DFT results

DFT (LDA) predicts that the (0001) face of Zr2Ta3 [R-3m] (14.6 Å slab) (remark: doubtful: it includes the strain energy of another functional's geometry) has a surface energy of 2.12 J/m^2. MS2 predicts that B6N3AsP2 [P31m] (remark: doubtful: it includes the strain energy of another functional's geometry) has an energy relative to the composition-weighted average of B2NP and B2NAs in their P3m1 forms of -1.503 meV/atom. PBE+D3(BJ) gives a two-dimensional (2D) nanosheet of InGaSeTe [R3m] (N = 3 layers) an average distance from each atom to its closest neighbor of 2.635 Å, a thickness between the outermost atoms of 21.94 Å and an average interlayer spacing of 8.355 Å. r2SCAN+D3(BJ) gives WMoSe4 [C2/m] a lattice parameter a of 26.69 Å, a cell length b of 3.301 Å, a lattice constant c of 5.719 Å, a mass per unit volume of 8.039 g/cm^3, an average distance from each atom to its closest neighbor of 2.526 Å and a β (conventional cell) of 102.4 °. PBE+D3(BJ) predicts that WMo3S8 [P-6m2] has a lattice parameter a of 3.149 Å and a lattice constant c of 24.16 Å. PBE+D3(BJ) predicts that a two-dimensional (2D) nanosheet of antimony selenide [Pnma] (N = 2 layers) has an average distance from each atom to its closest neighbor of 2.675 Å, a thickness between the outermost atoms of 11.23 Å and an average interlayer spacing of 5.966 Å. DFT-HSE06 gives the (11-20) surface of TlAlPAs [P3m1] (12.3 Å film) an ionization potential of 5.12 eV. DFT-PBEsol gives the (001) face of RhCo [C2/m] (15.8 Å slab) a computed VBM–CBM gap of 0.00 eV. DFT-PBEsol gives carbon substituting for nitrogen (site 2 of 3) in TaNb3PN3 [Pm] (1 out of 12) a density of electronic states g(E) within roughly 0.4 eV on either side of the Fermi level of 0.261 states/eV per atom. SevenNet-l3i5 (machine-learned potential) gives a neutral native selenium interstitial in Ga2TeSe [P-6m2] (relative to the pure elements, supercell of 32 atoms) (remark: doubtful: it includes the strain energy of another functional's geometry) a formation energy of 1.58 eV. DFT-PBE predicts that wurtzite boron phosphide has a computed Eg (direct) of 2.738 eV. In experiments on BP (F-43m), the smallest direct gap is 4.25 eV (film, photo- and electroreflectance). DFT-PBE predicts that indium substituting for tin in a sheet of SnZnS2 (11.1% In-doped) has a net spin magnetization integrated over the cell of 1 Bohr magnetons and a largest single-site spin moment (m_max) of 0.202 Bohr magnetons.